First-principles data

[r2SCAN] wurtzite BP (P63mc), (10-10) surface, 16.5 Å film: IP = 5.05 eV
[HSE06] Sn2SiGeN4 (Cm) (remark: doubtful: it includes the strain energy of another functional's geometry): formation energy from the elements = -0.20 eV per atom
[HSE06] Ag2H2OFI (P21), substitutional S impurity at the F site (S(F)), on 1 of 4 sublattice sites (remark: doubtful): calculated largest energy gap near the Fermi level = 1.099 eV
[r2SCAN+SOC] Ti2TaAl3(010) slab (Cmmm), 11.9 Å slab: surface formation energy = 1.72 J m⁻²
[PBEsol] cubic potassium tantalate: average volume per atom = 12.7 Å^3/atom; vs experimental value: volume 12.69 Å³/atom (298 K, diffraction)
[PBEsol] MgAl2B6(10-10) slab (P6/mmm), 9.1 Å slab: surface formation energy = 2.94 J m⁻²
[LDA] ordered PdSe0.5S1.5 (Pc), free-standing 2D crystal, 3-layer slab: IP = 5.03 eV
[LDA] SrIr2Si2(100) slab (I4/mmm), 4.1 Å slab (remark: doubtful: it includes the strain energy of another functional's geometry): surface formation energy = 1.91 J m⁻²
[PBEsol] Mn2AuN (R-3m), (11-20) surface, 4.3 Å film (remark: doubtful): net spin moment = 0.95 Bohr magnetons per atom
[r2SCAN] MgZnGeSiO6 (Cc): formation energy from the elements = -2.44 eV per atom
[r2SCAN+rVV10] BaCo2O3 (P2/m): average volume per atom = 14.5 Å^3/atom
[HSEsol] YRuO3 (Pnma), (001) surface, 10.2 Å film (remark: doubtful: a missing or small moment may come from starting with too little spin, or none): net spin moment = 0.20 Bohr magnetons per atom
[HISS] TaO (Pm-3m): density of electronic states g(E) within roughly 0.2 eV on either side of the Fermi level = 0.151 states/eV per atom
[RS-DDH] Sr3BeN2O (P4/mmm), substitutional Mg impurity at the Be site (Mg(Be)), on 1 of 4 sublattice sites: calculated largest energy gap near the Fermi level = 1.975 eV, calculated E_gap (HOMO-LUMO) = 1.975 eV
[HISS+SOC] Ca2AsI(11-20) slab (R-3m), 10.8 Å slab: IP = 4.27 eV
[HSE03] ZrTaC2 (R-3m), neutral missing Ta atom (V(Ta)), supercell size: 32 atoms: density of electronic states g(E) within roughly 0.4 eV on either side of the Fermi level = 0.177 states/eV per atom
[PBEsol] NiVO4(001) slab (C2/m), 12.0 Å slab (remark: doubtful): electron work function = 6.27 eV
[HSE12s] Mg3Pt12Ag (P4/mmm), Li substituting for Mg (site 1 of 2), 1 in 6: density of electronic states g(E) within roughly 0.4 eV on either side of the Fermi level = 0.606 states/eV per atom
[HSE03+SOC] ReSeTe (F-43m): calculated band-gap energy = 0.36 eV
[PBEsol] TiRhSi, thin (100)-oriented layer, about 12 Å thick, with niobium in place of the outermost titanium: density of electronic states g(E) within roughly 0.2 eV on either side of the Fermi level = 0.756 states/eV per atom, electron spin polarization in an energy window around EF = 4.89 %, maximum local spin moment = 0.261 Bohr magnetons
[HSE06] MgCu4P2(001) slab (P42/mnm), 3.7 Å slab (remark: doubtful): calculated band-gap energy = 0.56 eV
[HSEsol] Ti2CuH2(100) slab (I4/mmm), 6.2 Å slab: electron work function = 4.03 eV
[MACE-MPA-0 (machine-learned potential)] Sc2VC2 (C2/c): K0 = 136 GPa
[r2SCAN] TiMn2O6 (P-31m), neutral O self-interstitial (O(i)), 27-atom cell, μi = μi(pure element) (remark: not the ground state): E_form = 3.50 eV
[r2SCAN] Mo2Ir5Pt (Amm2): unit-cell edge length a = 4.406 Å, b-axis lattice constant = 5.525 Å, lattice parameter c = 9.537 Å
[r2SCAN] Nb3Mo3CuAl (R3): unit-cell edge length a = 7.124 Å, lattice parameter c = 8.681 Å
[PBEsol] TaNO (C2/m): average volume per atom = 13.4 Å^3/atom; vs experimental value: volume 13.51 Å³/atom (diffraction)
[r2SCAN] Au3Ag7In2 (P2/m), Zn substituting for In, 1 in 4: unit-cell edge length a = 4.036 Å, b-axis lattice constant = 4.120 Å, lattice parameter c = 14.10 Å, mean dopant-site bond length (CN = 8) = 2.709 Å, volume change per atom = -2.008 %
[HSE06] Na2SnBr4 (Cmmm), neutral Sn interstitial, 28-atom cell: max. displacement of host atoms = 4.138 Å
[LDA] InGaAl3Sb5(010) slab (Imm2), 6.6 Å slab: IP = 4.89 eV
[PET-OMat-S (machine-learned potential)] CaHgI2 (R-3m): formation energy from the elements = -1.31 eV per atom
[SG4] cobalt distannide (I4/mcm), substitutional Bi impurity at the Co site (Bi(Co)), on 1 of 8 sublattice sites: density of electronic states g(E) within roughly 0.4 eV on either side of the Fermi level = 0.620 states/eV per atom